First-principles data

At the PBEsol level, hafnium germanate (HfGeO4) (space group Pmn2_1, no. 31) shows an atomic volume of 11 Å^3/atom. When HfGeO4 (I41/a) is measured, the volume is 10.34 Å³/atom (diffraction).
According to MACE-MPA-0 (machine-learned potential), Ir2InGa (space group P4/mmm) has an atomic volume of 16 Å^3/atom.
At the rev-vdW-DF2 level, germanium(IV) selenide (GeSe2) (space group R-3m, no. 166) (on the lattice of HfSe2) shows a lowest Γ-point phonon frequency excluding acoustic modes (imaginary reported as negative) of 87.16 cm⁻¹.
At the r2SCAN level, B2NP (space group P-4m2, no. 115) (at 6 GPa) shows a lowest Γ-point phonon frequency excluding acoustic modes (imaginary reported as negative) of 272.6 cm⁻¹, a direction-averaged lattice contribution to the thermal conductivity at 300 K of 106.6 W/mK, a phonon thermal conductivity perpendicular to the c-axis at 300 K of 116.4 W/mK, a lattice thermal conductivity κL along c at 300 K of 87.00 W/mK and an average lattice thermal conductivity of the isotopically pure crystal at 300 K of 113.6 W/mK.
According to PBEsol, CsNaHgF6 (space group P3m1) has a lowest Γ-point phonon frequency excluding acoustic modes (imaginary reported as negative) of -81.52 cm⁻¹.
At the r2SCAN level, Cu2Ge4Sb5As (space group Cm, no. 8) shows a mean As–neighbor distance (4 nearest neighbors) of 2.406 angstrom and a mean Sb–neighbor distance (4 nearest neighbors) of 2.633 angstrom.
At the r2SCAN level, ZrLiRbF6 (space group P312, no. 149) shows a calculated Eg of 7.8 eV.
According to PBEsol, BaRaSr4S6 (space group C2/m) has a bulk modulus of 50 GPa.
According to PBEsol, CdCu2GeTe2Se2 (space group Fmm2, no. 42) has an atomic volume of 25 Å^3/atom.
According to HSE06, PdSrO3 (space group P6_3mc, no. 186) has an electron effective mass m* of 1.81 m0.
At the PBEsol level, Cd2SeTe (space group Pmn2_1, no. 31) shows a lowest Γ-point phonon frequency excluding acoustic modes (imaginary reported as negative) of 31.98 cm⁻¹, a direction-averaged lattice contribution to the thermal conductivity at 300 K of 4.555 W/mK and an average lattice thermal conductivity of the isotopically pure crystal at 300 K of 4.603 W/mK.
According to LDA, Pb2TeBr2 (space group R-3m, no. 166) has a mh* (harmonic average over directions) of 0.533 m0, a G_VRH of 12.20 GPa, a Young's modulus E in the Hill approximation of 31.54 GPa, an elastic stiffness constant C11 of 50.43 GPa and an elastic stiffness constant C12 of 16.74 GPa.
At the r2SCAN level, SnSi7Ge2 (space group Cm, no. 8) shows an atomic volume of 22 Å^3/atom.
At the HSE06 level, ThHfI8 (space group I-4m2, no. 119) shows a formation energy of -1.2 eV per atom.
According to r2SCAN+SOC, PtCs2F4Cl2 (space group I4/mmm, no. 139) (+2% uniaxial strain along [001]) has a strain energy per atom of 0.486 meV per atom and an applied uniaxial stress (σ > 0 for tension) of 0.327 GPa.
According to r2SCAN, Pd8CuCo (space group Cmmm, no. 65) has a density of states within about 0.2 eV of the Fermi energy of 1.076 states/eV per atom, a spin polarisation near the Fermi level of -58.13 % and a maximum local spin moment of 2.384 μ_B.
According to RPA@r2SCAN, SnBaNa2O4 (space group I-42m, no. 121) has a formation energy of -2.1 eV per atom.
At the LDA level, Ag4MgCaSe8 (space group I-4, no. 82) shows a formation energy of -0.4 eV per atom.
According to MACE-MPA-0 (machine-learned potential), ZnMg3Cd2O6 (space group P1, no. 1) has a G_VRH of 33.69 GPa, a Young's modulus E in the Hill approximation of 90.69 GPa, a Hill-averaged Poisson ratio of 0.346, a longitudinal wave speed cL in a polycrystal of 5.544 km/s, an isotropic aggregate VS of 2.691 km/s and a θD from elastic constants of 376.6 K.
At the rev-vdW-DF2 level, Sn2PdLaSi (space group I4mm, no. 107) shows a formation energy of -0.5 eV per atom.
According to LDA (VWN)+SOC, SrAl2C2 (space group P-3m1) has a mh* (harmonic average over directions) of 0.462 m0.
According to PBEsol, Mn2CdSi (space group P4/mmm) has a bulk modulus of 147 GPa.
According to DD-PBE0+SOC, AgY3O6 (space group P2/m, no. 10) (on the lattice of La3AgO6) has a calculated minimum direct energy gap of 2.377 eV.
At the rev-vdW-DF2 level, pyrochlore Lu2Ti2O7 (space group Fd-3m) (+0.5% uniaxial strain along [001]) shows a calculated Eg of 2.6 eV.